formula, symmetry, system, lab value, method, remark, result
Ge1 Si3 Ta1 W3, #25, -, -, PET-MAD-S 1.6 (machine-learned potential), -, softest optical mode frequency at q = 0 (negative if unstable) 53.97 cm-1
ScTaO4, P-4m2, -, -, MACE-MPA-0+D3(BJ) (machine-learned potential), -, mean atomic volume 10.5 Å³ per atom
Co1 Cu2 Ni1, #44, "uniaxial [001] strain of +3%, laterally clamped", -, EAM (force field), -, "energy difference ΔE with respect to the unstrained lattice 6.864 meV/atom; σ (uniaxial, tension positive) 5.973 GPa"
cristobalite-type GeO2, #92, ε_biax = +0.8% in the (110) plane, "unstrained GeO2 (rutile, P42/mnm): band gap 4.6 eV (single crystal, spectroscopic ellipsometry)", GLLB-SC, -, calculated minimum direct energy gap 6.333 eV
ilmenite-type MgSiO3, -, -, volume 8.75 Å³/atom (diffraction), PBE, -, mean atomic volume 9.0 Å³ per atom
Ba2AlNbO6, Fm-3m, -, -, PBEsol, -, E_f -3.11 eV atom⁻¹
Ga7N2As5, R3m, -, -, PBE, -, density of states N(E) averaged over approximately E_F ± 0.4 eV 0.094 states/eV per atom
Bi2InGaO6, P-6m2, at 6 GPa, -, PBEsol, -, reciprocal of the direction-averaged inverse hole effective mass 1.293 mₑ
Ti, #225, +1.6% [110] uniaxial strain, unstrained Ti (P63/mmc): volume 17.66 Å³/atom (diffraction), PET-OMat-S (machine-learned potential), -, mean atomic volume 17.4 Å³ per atom
H3 O9 P3 Sc2, #176, ε_biax = +3.6% in the (0001) plane, -, r2SCAN+D3(BJ)-ATM, without LO-TO splitting, maximum zone-center phonon frequency (no LO-TO splitting) 2500 cm-1
Nb1 Ni1 S4, #187, -, -, PBE+D3(BJ), -, mean atomic volume 17.6 Å³ per atom
As2 Ga1 In3 P2, #8, ε_biax = +3% in the (001) plane, -, HSE06@PBE, doubtful: the gap is so narrow that the bands may be crossed or inverted, calculated band gap 0.06 eV
Ba1 O6 Sr1 Zr2, #123, -, -, PBE, -, mean atomic volume 14.8 Å³ per atom
Se1 Te1 W1, -, "freestanding sheet, constrained to the WTeS lattice", -, PBEsol, -, softest optical mode frequency at q = 0 (negative if unstable) 86.61 cm-1
Sn8C7Ge, P3m1, -, -, rev-vdW-DF2, -, E_f 0.76 eV atom⁻¹
LiSbS2, R-3m, -, -, PBEsol+D3, -, mean atomic volume 19.6 Å³ per atom
orthorhombic FeSe2, -, "under biaxial strain of +2% in the (010) plane, other dimensions fixed", -, B3LYP, -, calculated minimum direct energy gap 2.388 eV
As1 Ca1 O6 V1, #8, -, -, PBEsol, -, mean atomic volume 14.5 Å³ per atom
MnFePtPd, P4mm, -, -, r2SCAN+rVV10, not the ground state, magnetization M 1.97 μ_B/atom
Ag7 Cu3 Pd2 Sn4, #6, "uniaxial [001] strain of -3.6%, laterally clamped", -, PBE, -, density of states N(E) averaged over approximately E_F ± 0.4 eV 0.307 states/eV per atom
Lu1 O8 Sc1 Ta2, #3, -, -, MACE-MPA-0 (machine-learned potential), -, modulus of rigidity (Hill average) 64.01 GPa; polycrystalline Young's modulus (Hill) 169.3 GPa; Poisson's ratio (Hill) 0.322; longitudinal wave speed c_L in a polycrystal 5.534 km/s; S-wave velocity of the polycrystalline material 2.834 km/s; elastic Debye temperature θ_D 409.2 K
FeCoNi2, Pmm2, -1% uniaxial strain along [001], -, optB86b-vdW, -, mean atomic volume 10.8 Å³ per atom
Ge2STe, R3m, +1.5% biaxial strain in the (10-10) plane, -, MACE-MPA-0 (machine-learned potential), -, energy difference ΔE with respect to the unstrained lattice 1.279 meV/atom; average in-plane stress (tensile positive) 0.561 GPa
Mo1 Si6 Ta2, #139, -, -, PBEsol, -, mean atomic volume 14.0 Å³ per atom
Ag3Cu3Al2, R-3m, -2.4% biaxial strain in the (0001) plane, -, EAM (force field), -, mean atomic volume 14.9 Å³ per atom
ordered Sn0.5Ge0.25Si0.25, #25, "under biaxial strain of +1% in the (001) plane, other dimensions fixed", -, PET-OMat-S (machine-learned potential), -, energy difference ΔE with respect to the unstrained lattice 1.961 meV/atom; average in-plane stress (tensile positive) 1.065 GPa
Ba1 Hf2 O6 Sr1, #121, -, -, PBE, doubtful, reciprocal of the direction-averaged inverse hole effective mass 1.596 mₑ
Au1 In1 Pd1 Sn1, #216, -, -, LDA, -, mean atomic volume 19.0 Å³ per atom
Ca2 O6 Ru1 Ti1, #123, -, -, MACE-MPA-0 (machine-learned potential), -, B_0 176 GPa
Cr1 F5 Hg2 O1, #144, -, -, PBE+U, -, largest local spin magnetic moment μ_spin 2.920 μ_B
Pd1 Pt1 Sn2, #31, -, -, revPBE, -, mean atomic volume 20.6 Å³ per atom
ordered Sn0.75Si0.25O2, #65, -, -, AM05, -, CBM effective mass 0.21 mₑ